Simulation summary

Na3BSe3 in P63/m was studied in HSE06, where its atomic volume equals 26 Å³ per atom. Within Boltzmann equation in r²SCAN, the cerium tantalum sulfide CeTa₃S₆ in R32 (temperature: 300) (remark: without scattering by spins) is found to have a Tr(κL)/3 at 300 K from DFT (r2SCAN) and the Boltzmann transport equation of 15.87 W/(m·K), a minimum over directions of the r2SCAN lattice thermal conductivity (LTC) at 300 K of 6.59 W/(m·K) and a r2SCAN anisotropy ratio (max/min) of the lattice thermal conductivity κL at 300 K of 3.1. MgIn₂GeP₄ in I4̄2m was studied in HSE06, where its calculated direct gap Eg^dir equals 2.07 eV, its calculated band-gap energy (incl. SOC) equals 2.03 eV, its mass per unit volume equals 3.92 g/cm^3 and its energy relative to competing phases equals 8 meV/atom. the hafnium tin oxide HfSnO₃ in R3m was studied in r²SCAN, where its bulk modulus B equals 130 GPa. Sn₂OF₂ in C2/m was studied in HSEsol, where its atomic volume equals 18 Å³ per atom. Experimentally, it has a volume of 18.87 Å³/atom (diffraction). Within r²SCAN, Sc₅As₄Se in I4/m is found to have a net magnetic moment μ of 0.0 μB/atom. AcZnAsO in P4/nmm was studied in HSE06, where its atomic volume equals 20 Å³ per atom. Within r²SCAN, the (101) face of yttrium niobium nitride Y₄NbN₅ in C2/m is found to have a work function Φ of 1.8 eV.